Computed values

| Crystal | Space group | Functional | Bulk modulus [GPa] | expt. |
|---|---|---|---|---|
| CaFe6Ge6 | P6/mmm | r2SCAN meta-GGA | 120 | - |
| CaPdGa4 | Cmcm | r2SCAN meta-GGA | 75 | - |
| BiMgCo3O8 | R-3m, #166 | r2SCAN+U | 131 | - |
| Ba2NiSi3 | Fmmm, #69 | r2SCAN meta-GGA | 61 | - |
| C12H24AgI3S6 | C2/m, #12 | r2SCAN+rVV10 | 12 | - |
| AgAlSiS4 | I-4, #82 | r2SCAN meta-GGA | 44 | - |
| MnRh3 | Pm-3m | r2SCAN meta-GGA | 219 | - |
| Ta6W5Mo | Immm, #71 | r2SCAN meta-GGA | 254 | - |
| Li2O2 | P-6m2 | r2SCAN meta-GGA | 80 | Li2O2 (P63/mmc): bulk modulus 94.77 GPa (powder, synchrotron XRD in a diamond anvil cell to 57 GPa) |
| Ti6ZnSb2 | P-62m | r2SCAN meta-GGA | 122 | - |
| ZnInAsSe | R3m, #160 | r2SCAN+rVV10 | 61 | - |
| scandium aluminate perovskite | - | r2SCAN meta-GGA | 229 | bulk modulus 218 GPa (orthorhombic perovskite, 298 K) |
| LaAg4Si2 | Cmmm | r2SCAN meta-GGA | 97 | - |
| antiperovskite Y3InC | - | r2SCAN meta-GGA | 83 | - |
| C9H9Cl2NO | P-1 | r2SCAN+rVV10 | 12 | - |
| LaAgPF | P4/nmm | r2SCAN meta-GGA | 100 | - |
| C18H26CuN4O8S2 | P-1, #2 | r2SCAN+rVV10 | 20 | - |
| CaMgNiH4 | P2_13, #198 | r2SCAN meta-GGA | 51 | - |
| BiHfSe | P3m1 | r2SCAN+rVV10 | 33 | - |
| GdCo12B6 | R-3m, #166 | r2SCAN meta-GGA | 217 | - |
| La3Cu4Ge2 | C2/m | r2SCAN meta-GGA | 78 | - |
| ScZr2C2 | Immm, #71 | r2SCAN meta-GGA | 142 | - |
| BaSn2P2 | R-3m, #166 | r2SCAN+rVV10 | 48 | - |
| B2 GdAu | - | r2SCAN meta-GGA | 89 | - |